DFT results

[r²SCAN+D3(BJ)] gamma-GaSe (space group R3m), +2.4% uniaxial strain along [1-100]: average volume per atom = 24.8 Å³/atom [experiment: unstrained GaSe (P63/mmc): volume = 24.13 Å³/atom (diffraction)]
[r²SCAN+rVV10] In5GaP4Sb2 (space group P3m1): E_form = -0.24 eV per atom
[r2SCAN meta-GGA] anatase TiO2 (space group I41/amd): average high-frequency dielectric constant = 6.014, zero-frequency electronic refractive index (directional average) = 2.452, birefringence Δn (ne − no) = -0.090 [experiment: electronic permittivity = 6.25 (anatase, at 600 nm), refractive index = 2.5 (anatase), size of the birefringence = 0.073 (anatase, at 589 nm, uniaxial negative)]
[r²SCAN+D3(BJ)] ZrSn2Se4Te2 (space group P3m1): lowest optical-branch frequency at the BZ center (negative for an imaginary mode) = 16.41 1/cm